Formula, Symmetry, Case, Theory, Volume [Å³ per atom], experimental value
ramsdellite titania, -, -, rigid-ion Morse (force field), 11.4, volume 11.43 Å³/atom (diffraction)
TiTaSi, #129, -, TM, 16.4, -
MgZn3O4, #121, uniaxial [100] strain of -0.5%, rigid-ion Morse (force field), 11.8, -
CaAgCdSi2, I-4m2, -, HISS, 20.2, -
RbYIn2F6, R3, at 3 GPa, HSE, 19.1, -
Pb4SSe2Te, #123, -0.5% biaxial strain parallel to (001), AM05, 29.1, -
Ca3AgIn2, #123, -, r²SCAN, 27.3, -
Cu2CdSiSSe3, Cm, +1.6% uniaxial strain along [100], GGA-PBEsol, 21.1, -
silicon, #206, -, MS-B86bl, 18.3, volume 18.26 Å³/atom (diffraction)
L11 PtCu, -, P = 3 GPa, HSE, 13.5, -
SrPtGe2Si, I4mm, -, LDA, 19.0, -
CsScCdCl6, P312, -, GGA-PBEsol, 32.6, -
PNO, Cc, -, rev-vdW-DF2, 12.4, -
Ni10SnSi, #12, -, r²SCAN, 11.2, -
aluminium phosphide, #136, -, PET-OMat-S (machine-learned potential), 21.9, -
In3AlGa2P6, #12, -, PET-OMAD-S (machine-learned potential), 18.3, -
KCdP, #129, -, GGA-PBEsol, 25.0, -
Rb4OSe, #123, -, LDA, 30.7, -
BeZn4S3Te2, #160, +1% biaxial strain parallel to (10-10), r2SCAN+D3(BJ)-ATM, 22.0, -
NbCd3, Pm-3m, -, HISS, 19.4, volume 18.72 Å³/atom (diffraction)
Sr2PdPtPb6, #38, -, r²SCAN, 29.3, -
Sc6BiSb3Te2, C2, -, r²SCAN, 25.7, -
Ba3Sc2ZrO9, #164, +3% biaxial strain parallel to (11-20), GGA-PBEsol, 14.9, -
BaSr3Ni4Si4, #107, P = 1 GPa, N12, 22.2, -
Pb3Sn2SeTe4, #107, P = 3 GPa, GGA-PBEsol, 29.8, -
MgZn2S3, #31, -, PET-MAD-S 1.6 (machine-learned potential), 20.6, -
Sn2BiSbS5, #160, -, rVV10, 26.6, -
Ti4CuAg, #123, -, AM05, 15.7, -
KNa2P, Pmmn, +1.5% biaxial strain in the (001) plane, PET-OMAD-S (machine-learned potential), 28.1, -
BaMgZnAl, #216, P = 1.5 GPa, PET-OMAD-S (machine-learned potential), 24.1, -
lithium hexafluorotantalate, #12, -, GGA-PBEsol, 15.0, -
PO2, #204, -, LDA, 13.4, -